Computed values

MgV2O6(110) surface in C2/m, 6.5 Å thick film; PBEsol; calculated direct gap E_g,dir 2.569 eV
ordered In0.5Al0.5As0.5Sb0.5(11-20) surface in R3m, 6.6 Å thick film; SCAN (remark: doubtful: it includes the strain energy of another functional's geometry); surface energy 0.6 J m⁻²
ordered Sn0.1Ge0.9 in Cm, neutral germanium vacancy (VGe) (site 3 of 9), 30-site supercell, μ_Sn at the Sn-rich limit; PBEsol; formation energy 0.9 eV
ordered InSe0.75S0.25, freestanding sheet; revPBE+D3(BJ) (remark: doubtful); EA 4.0 eV
TiVSi4(110) surface in F222, 6.1 Å thick film; PBE; nearest-neighbor distance averaged over all atoms 2.456 Å; distance between the top and bottom atomic planes of the slab 5.235 Å; smallest interatomic separation 2.427 Å
Ca3SnH2 in Cmcm; PBEsol; cell length a 8.748 Å; unit-cell parameter b 11.21 Å; c 5.209 Å; density ρ 3.133 g/cm3; nearest-neighbor distance averaged over all atoms 2.390 Å; smallest interatomic separation 2.209 Å; vs observed: a = 8.866, b = 11.371, c = 5.22 Å (296 K, diffraction, on the paper's own axes)
K2SnTe3(001) surface in Cmce, 8.8 Å thick film; PBE; nearest-neighbor distance averaged over all atoms 3.023 Å; distance between the top and bottom atomic planes of the slab 7.641 Å; smallest interatomic separation 2.742 Å
NiAs-type CrTe(11-20) surface, 4.0 Å thick film; LDA; E_vac − E_F 4.3 eV
NbVN2 in Pmm2; r2SCAN; formation energy per atom -1.3 eV/atom
MgZn2S2Se(100) surface in I-4m2, 4.0 Å thick film; HSE06@PBE; EA 3.0 eV
Ti2CN(11-20) surface in R-3m, 6.0 Å thick film; LDA; E_vac − E_F 4.1 eV
LuScO2Br2 in P4mm, selenium dopant on a bromine site (SeBr) (8-fold site), 1 out of 8; SevenNet-l3i5+D3(BJ) (machine-learned potential); energy of substitution 2.1 eV
zinc-blende BP in F-43m, neutral phosphorus-on-boron antisite (PB), 54-site supercell, μ_P at the P-rich limit; SCAN (remark: doubtful: it includes the strain energy of another functional's geometry); formation energy 2.8 eV
zinc-blende GaN(110) surface, 6.4 Å thick film; PBE (remark: doubtful: it includes the strain energy of another functional's geometry); surface energy 1.8 J m⁻²
KAgLi2Ta2Nb2O12 in R3; MACE-MPA-0 (machine-learned potential); B_0 72 GPa
GeSb2Te4 in R3m, freestanding sheet, number of layers: 2; rev-vdW-DF2 (remark: doubtful); E_vac − E_F 4.4 eV
HfO2 in P42/nmc, (100) surface, 14.4 Å film; HSE06@PBE; E_vac − E_VBM 7.0 eV
ordered AlSb0.25As0.75 in P-43m; revPBE; hole eff. mass (directional harmonic avg.) 0.200 m₀
Mn2IrCoGe2 in P-6m2; PBEsol; B_0 175 GPa
trigonal Te in P3221, I substituting for Te, 1 in 27; r2SCAN; cell length a 4.580 Å; c 6.002 Å; ⟨d⟩ from the doped site to its 2 NNs 3.316 Å; per-atom volume change ΔV/V_0 0.214 %
ordered Hf0.5Ti0.5V2H4 in I-4; PET-MAD-S 1.6 (machine-learned potential); atomic volume 8 Å³ per atom
Co3NiSi8 in I4/mmm, neutral Ni interstitial, 24-atom cell, from the pure elements; PBE; formation energy 0.1 eV
ordered PbSe0.625S0.375, freestanding sheet; r2SCAN; E_vac − E_VBM 4.6 eV
PbO-type FeTe; PBE+D3(BJ); net spin moment 1.0 μB per atom
GaBNP in Pmn21, manganese dopant on a boron site (MnB), 1 out of 8; MS2; total magnetization of the cell 2 Bohr magnetons; maximum local spin moment 1.793 Bohr magnetons
Heusler TiFe2Sn in Fm-3m; r2SCAN; N(E) within ~0.4 eV of E_F 0.272 states/eV per atom
PrYAl4 in F-43m; r2SCAN; N(E) within ~0.4 eV of E_F 1.083 states/eV per atom; spin polarisation near the Fermi level 52.98 %; maximum local spin moment 2.080 Bohr magnetons
ordered In0.5Al0.125Ga0.375P in P3m1; RPBE (remark: doubtful: it includes the strain energy of another functional's geometry); formation energy per atom -0.3 eV/atom
MgO in Fm-3m, (110) surface, 14.9 Å film; r2SCAN+D4; E_vac − E_VBM 4.8 eV; vs observed: MgO (Fm-3m): ionisation energy 6.7 eV (MIES)
ordered Ba4Hf0.5Zr0.5O6 in R-3; PBE (remark: doubtful: it includes the strain energy of another functional's geometry); formation energy referenced to the R-3c phases of Ba4HfO6 and Ba4ZrO6 0.012 meV/atom
Ag3Cu3AlSn in Pm, palladium dopant on a copper site (PdCu) (site 1 of 3), 1 out of 12; PBE; cell length a 4.898 Å; unit-cell parameter b 4.466 Å; c 5.905 Å; ⟨d⟩ from the doped site to its 12 NNs 2.861 Å; per-atom volume change ΔV/V_0 0.463 %
ordered In0.4Ga0.2Al0.4P in Cm; PET-OMat-S (machine-learned potential); arithmetic mean of the Voigt and Reuss shear moduli 40.41 GPa; E_Hill 101.9 GPa; Poisson's ratio (Voigt–Reuss–Hill average) 0.260; empirical Vickers hardness estimate 6.102 GPa; longitudinal acoustic velocity (polycrystalline average) 5.815 km/s; S-wave velocity of the polycrystalline material 3.310 km/s